At the r2SCAN+D3(BJ) level, InSc₂N₃ (space group P-3m1) (+3% biaxial strain parallel to (0001)) shows a lowest Γ-point phonon frequency excluding acoustic modes (imaginary reported as negative) of 117.5 cm-1 and a relative permittivity εr (electronic contribution, averaged over directions) of 8.554.
At the MACE-MPA-0 (machine-learned potential) level, SnHfSi₂O₈ (space group I-4m2) shows a modulus of rigidity (Hill average) of 90.91 GPa, a VRH Young's modulus of 237.6 GPa, an elastic tensor component C11 of 361.5 GPa, an elastic tensor component C12 of 69.30 GPa, an elastic tensor component C13 of 143.5 GPa and an elastic tensor component C33 of 444.5 GPa.
At the Stillinger-Weber (force field) level, Zn₄SSeTe₂ (space group P-42m) shows a lowest Γ-point phonon frequency excluding acoustic modes (imaginary reported as negative) of 93.27 cm-1.
At the optB88-vdW level, AuAsPF (space group P3m1) shows a DOS within ~0.2 eV of EF of 0.607 states/eV per atom and a ⟨vF⟩ of 3.810 10⁵ m/s.
According to DFT (PBEsol), Mg₆SeTe₅ (space group Cmmm) (biaxially strained by +2.4% in the (001) plane, cell otherwise fixed) has a calculated lowest direct bandgap of 0.458 eV.
At the DFT (PBEsol) level, GaAu₅ (space group R32) (+2% biaxial strain parallel to (11-20)) shows an out-of-plane strain ε⊥ for the (11-20) orientation of -3.152 %.
At the DFT (PBE) level, WTiSi₄ (space group Amm2) shows a DOS within ~0.2 eV of EF of 0.561 states/eV per atom.
According to DFT (PBEsol), rocksalt CsCl (ε_[111] = -1%, uniaxial) has a total (electronic + ionic) dielectric constant of 6.0. Measurements on unstrained CsCl (Pm-3m) find a static permittivity of 7.2 (table mostly at 300 K).
According to PBEsol+SOC, ZnCdO₂ (space group P-4m2) (-0.5% biaxial strain parallel to (100)) has a calculated band gap Eg of 0.00 eV.
According to PBE+D3, Al₃Ga₂P₃As₂ (space group Cm) (-1.5% biaxial strain parallel to (100)) has a conduction-band effective mass of 0.35 m₀.
At the MACE-MPA-0 (machine-learned potential) level, SnGeSi₁₀ (space group Cm) (biaxially strained by -3% in the (100) plane, cell otherwise fixed) shows a strain energy Es of 26.37 meV/atom and an average in-plane stress (tensile positive) of -6.841 GPa.
According to DFT (PBE), LuHf (space group P-6m2) has a volume of 25.2 A^3/atom.
At the DFT (r2SCAN) level, InKP₂S₇ (space group C2) (-1.5% biaxial strain parallel to (010)) (remark: doubtful) shows a conduction-band effective mass of 1.74 m₀.
According to DFT (r2SCAN), PtCoFe₂ (space group R3m) has a DOS within ~0.2 eV of EF of 0.534 states/eV per atom, a ⟨vF⟩ of 4.605 10⁵ m/s, a spin polarization near EF of -43.19 % and a largest local spin magnetic moment μ_spin of 3.044 μ_B.
At the DFT (PBEsol) level, Mn2AuAl (space group Pmmm) (+1.5% biaxial strain in the (001) plane) shows a DOS within ~0.2 eV of EF of 0.801 states/eV per atom, a ⟨vF⟩ of 3.082 10⁵ m/s, a spin polarization near EF of -46.40 %, a largest local spin magnetic moment μ_spin of 3.012 μ_B, a strain energy Es of 3.807 meV/atom and an average in-plane stress (tensile positive) of 2.926 GPa.
At the PET-OMat-S (machine-learned potential) level, AlNi (space group P-6m2) shows a lowest Γ-point phonon frequency excluding acoustic modes (imaginary reported as negative) of 226.3 cm-1.
According to DFT (PBEsol), Pt2SbAs (space group P-6m2) (-2% biaxial strain in the (0001) plane) (remark: doubtful: the average over energy may be far from the value at the Fermi level itself, and can even change the other way) has a DOS within ~0.2 eV of EF of 0.502 states/eV per atom.
At the hybrid DFT (HSE06) level, AlCuSb₄O₁₂ (space group P2/m) shows a total magnetic moment per atom of 0.00 μ_B/atom.
At the r2SCAN+D3(BJ) level, cubic Rb₂Te shows a volume of 50.8 A^3/atom.
At the DFT (PBE) level, a sheet of NbMoTe4 (+1% biaxial strain in its plane) shows a strain energy Es of 2.279 meV/atom and an avg. in-plane σ2D (tension > 0) of 0.968 N/m.
At the WC level, FeCo (space group Pm-3m) (ε_[111] = +3%, uniaxial) shows a DOS within ~0.2 eV of EF of 0.676 states/eV per atom, a spin polarization near EF of -58.00 %, a largest local spin magnetic moment μ_spin of 2.776 μ_B, a strain energy Es of 10.13 meV/atom and a σ_uniaxial (tensile > 0) of 9.360 GPa. As measured, unstrained FeCo (Pm-3m) has an ordered moment of 2.8 μB (for Fe, ordered alloy, approximate, neutron diffraction and magnetization).
At the DFT (PBE) level, Al₃GaInN₅ (space group R3m) shows a conduction-band effective mass of 0.22 m₀.
According to r2SCAN+D3(BJ), MoWSe₂Te₂ (space group P-6m2) (biaxially strained by +1.5% in the (0001) plane, cell otherwise fixed) (remark: doubtful: the gap is so narrow that the bands may be inverted) has a mh* (harmonic average over directions) of 0.591 m₀.
At the WC level, V₅C₂N₃ (space group R-3m) (at p = 8 GPa) shows a DOS within ~0.2 eV of EF of 0.611 states/eV per atom.
According to DFT-LDA, RuSrO₃ (space group P4/mmm) has a volume of 11.7 A^3/atom. Experimentally, RuSrO3 (Pnma) has a volume of 12.08 Å³/atom (diffraction).
At the PET-OMAD-S (machine-learned potential) level, a 2D form of MoSSe (uniaxial ε = +3.6% along the shortest lattice translation) shows a strain energy Es of 12.85 meV/atom and a uniaxial stress (tension positive) of 3.815 N/m.
According to RPBE, In2O3 (space group P3121) (+0.5% biaxial strain in the (11-20) plane) (remark: doubtful) has a mh* (harmonic average over directions) of 2.027 m₀.
At the DFT (PBEsol) level, Cu₃Co₅ (space group Fmm2) (biaxially strained by -1.5% in the (010) plane, cell otherwise fixed) shows a mean NN distance of 2.424 Å, a shortest bond length from Cu to its first coordination sphere of 2.416 Å and a distance from copper to the furthest atom in its first coordination sphere of 2.501 Å.
At the GW (G₀W₀@LDA) level, wurtzite AlN (space group P63mc) (+0.5% uniaxial strain along [0001]) shows a calculated band gap Eg of 5.85 eV. In the lab, unstrained AlN (P63mc) shows a band gap of 6.02 eV.
At the WC level, Co₂CuTa (space group P4/mmm) shows a DOS within ~0.2 eV of EF of 0.164 states/eV per atom and a ⟨vF⟩ of 4.205 10⁵ m/s.
At the MACE-MPA-0 (machine-learned potential) level, LuIn2GaO6 (space group P-6m2) (on the lattice of ScIn2GaO6) shows a modulus of rigidity (Hill average) of 58.97 GPa, a VRH Young's modulus of 159.8 GPa, an elastic tensor component C11 of 279.9 GPa, an elastic tensor component C12 of 194.0 GPa, an elastic tensor component C13 of 115.5 GPa and an elastic tensor component C33 of 261.9 GPa.
At the DFT (PBE) level, Al₆CoRu₃ (space group P3m1) shows a calculated band gap Eg of 0.00 eV.